Calculated properties

A sheet of SnBi2Te4 was studied in HSE06@PBE, where its ionization energy equals 5.06 eV.
Within MACE-MPA-0 (machine-learned potential), SrYIr<sub>4</sub>C<sub>4</sub> (F222) is found to have a ΔE<sub>f</sub> of 0.02 eV atom⁻¹.
Within rev-vdW-DF2, VSn<sub>2</sub>S<sub>6</sub> (P-3m1) (+1.5% axial strain in the [0001] direction) is found to have a density of states within about 0.2 eV of the Fermi energy of 0.312 states/eV per atom, an electron spin polarization in an energy window around E<sub>F</sub> of 87.09 %, a largest single-site spin moment (m<sub>max</sub>) of 1.133 μB, an E<sub>strained</sub> − E<sub>unstrained</sub> of 0.168 meV/atom and a uniaxial stress (+ tensile, − compressive) of 0.398 GPa.
SrSnSb (R3) was studied in TPSS, where its density of states within about 0.4 eV of the Fermi energy equals 0.420 states/eV per atom.
t-zirconia was studied in SevenNet-0 (machine-learned potential), where its relative energy (fluorite-type polymorph taken as zero) equals -24.76 meV/atom.
Within optB88-vdW, beta-quartz germanium dioxide (at 8 GPa) is found to have an electron effective mass of 0.41 m₀.
LaScHf2O7 (C2) (+1.6% uniaxial strain along [010]) was studied in CHGNet 0.3.0 (machine-learned potential), where its E<sub>strained</sub> − E<sub>unstrained</sub> equals 0.647 meV/atom and its uniaxial stress (+ tensile, − compressive) equals 0.861 GPa.
An atomically thin sheet of SnGeSe<sub>2</sub> was studied in HSE06 (remark: doubtful), where its E<sub>vac</sub> − E<sub>CBM</sub> equals 3.56 eV.
ZrSi<sub>5</sub>Ge<sub>6</sub> (P3m1) was studied in PBEsol, where its calculated energy band gap equals 0.00 eV.
Within PBEsol, CdSnO<sub>3</sub> (cadmium metastannate) (C2/m) ((010)-plane biaxial strain: +2%, cell clamped out of plane) is found to have a mean nearest-neighbour distance of 2.068 Å, a shortest Sn–neighbor distance in the first coordination shell of 1.984 Å and a maximum first-shell bond length around tin of 2.230 Å.
Within PBEsol, NbTi<sub>3</sub>C<sub>4</sub> (Pmmm) (remark: doubtful: the k-mesh, or the interpolation on it, may be too coarse) is found to have a density of states within about 0.2 eV of the Fermi energy of 0.244 states/eV per atom.
Within PBEsol, MgNiO<sub>2</sub> (R-3m) (ε<sub>biax</sub> = -1.2% in the (0001) plane) is found to have a lattice strain Δd/d<sub>0</sub> of the (0001) planes of 0.974 %.
Within PET-MAD-S 1.6 (machine-learned potential), Zr2N2O (P21/m) (+3% biaxial strain in the (001) plane) is found to have a lowest zone-center optical phonon frequency (negative if imaginary) of -73.91 cm^-1.
Within CHGNet 0.3.0 (machine-learned potential), La<sub>2</sub>TiVO<sub>6</sub> (P4/mmm) (remark: without LO-TO splitting) is found to have a highest optical phonon frequency at Γ of 601 cm^-1.
Within SevenNet-0 (machine-learned potential), GaVO<sub>4</sub> (gallium vanadate) (P-42<sub>1</sub>m) is found to have a cell volume per atom of 10.5 Å³ per atom.
Within PBEsol, Ca<sub>2</sub>SrTi<sub>3</sub>O<sub>9</sub> (Amm2) (-1.5% axial strain in the [100] direction) is found to have a unit-cell edge length a of 3.793 Å, a cell length b of 16.48 Å, a unit-cell edge length c of 5.532 Å, a mass per unit volume of 4.375 g cm⁻³, a mean nearest-neighbour distance of 1.988 Å and a shortest Ca–neighbor distance in the first coordination shell of 2.413 Å.
Nb<sub>4</sub>SSe<sub>7</sub> (P3m1) (ε<sub>biax</sub> = -2% in the (0001) plane) was studied in PBE+D3(BJ), where its lattice strain Δd/d<sub>0</sub> of the (0001) planes equals 0.787 %.
Within PBEsol, FeBC (P63mc) is found to have a magnetic moment per atom of 0.88 Bohr magnetons per atom.
Within LDA, GaAl<sub>5</sub>P<sub>3</sub>Sb<sub>3</sub> (Cm) (-1% axial strain in the [010] direction) is found to have a cell volume per atom of 24.0 Å³ per atom.
Within PBEsol, LiLa<sub>2</sub>TaO<sub>6</sub> (P2<sub>1</sub>/c) (ε<sub>biax</sub> = -1% in the (001) plane) is found to have a cell volume per atom of 12.6 Å³ per atom.
Within optB88-vdW, Au<sub>4</sub>In<sub>7</sub>Bi (Amm2) (ε<sub>biax</sub> = +1.6% in the (100) plane) is found to have a density of states within about 0.4 eV of the Fermi energy of 0.368 states/eV per atom.
cubic perovskite SRO was studied in PBEsol (remark: not the ground state; doubtful), where its largest single-site spin moment (m<sub>max</sub>) equals 1.012 μB. In the lab, SrRuO3 (Pnma) shows an ordered moment of 1.4 μB (for Ru, neutron powder diffraction).
KTiH<sub>3</sub> (Pm-3m) was studied in r2SCAN (remark: not the ground state; doubtful), where its density of states within about 0.4 eV of the Fermi energy equals 0.716 states/eV per atom.
Within HSEsol, Rb<sub>2</sub>Pt<sub>3</sub>S<sub>4</sub> (Fmmm) is found to have a calculated min. direct gap of 2.534 eV.
Within PBEsol, NaCl-type chromium monocarbide (remark: without LO-TO splitting) is found to have a highest optical phonon frequency at Γ of 494 cm^-1.
Within HSE06@PBE, K2NaAsCl6 (#225) (at 2 GPa) is found to have a calculated energy band gap of 4.02 eV.
TeMoO<sub>6</sub> (P4/mbm) (at 5 GPa) was studied in HSE06@PBE, where its calculated min. direct gap equals 2.269 eV.
Within rev-vdW-DF2, GeBi<sub>2</sub>Sb<sub>2</sub>Te<sub>7</sub> (P3m1) (ε<sub>biax</sub> = +1% in the (0001) plane) is found to have a lattice strain Δd/d<sub>0</sub> of the (0001) planes of -1.102 %.
Within PBE+D3(BJ), HfSnS<sub>2</sub>Se<sub>2</sub> (P3m1) (ε<sub>biax</sub> = +1.5% in the (0001) plane) is found to have a cell volume per atom of 24.1 Å³ per atom.
Within PBEsol, Sn<sub>3</sub>Ge<sub>3</sub>N<sub>8</sub> (R3) is found to have a cell volume per atom of 13.0 Å³ per atom.
Cu<sub>2</sub>InScO<sub>4</sub> (P-3m1) was studied in SevenNet-0 (machine-learned potential) (remark: without LO-TO splitting), where its highest optical phonon frequency at Γ equals 701 cm^-1.
Within SevenNet-0 (machine-learned potential), GeSi<sub>3</sub> (P2/m) ((100)-plane biaxial strain: -2.4%, cell clamped out of plane) (remark: without LO-TO splitting) is found to have a highest optical phonon frequency at Γ of 415 cm^-1. Experimentally, Si0.75Ge0.25 (diamond-type random alloy, Fd-3m) has a highest zone-centre phonon of 502 cm⁻¹ (film, 300 K, Raman scattering).